Compound & Space group & Functional & Mean atomic volume [Å³/atom] & measured \\
\hline
hexagonal Hf₅Sn₃ & P6₃/mcm & r2SCAN & 21.8 & volume = 21.79 Å³/atom (diffraction) \\
monoclinic Sr₂CuNiN₂ & P2₁/m & r2SCAN & 17.6 & - \\
VO₂(B) & C2/m & r2SCAN & 11.3 & volume = 11.42 Å³/atom (diffraction) \\
monoclinic MgAl₁₀O₁₆ & Cm & r2SCAN & 9.3 & - \\
tetragonal CePdPtGe₂ & P4/nmm & r2SCAN & 19.1 & - \\
tetragonal AgHg₂AlSe₄ & I4̄2m & r²SCAN+rVV10 & 26.6 & - \\
orthorhombic ScHBr₂ & Immm & r2SCAN & 25.0 & - \\
orthorhombic ScMoSi & Pnma & r2SCAN & 16.9 & - \\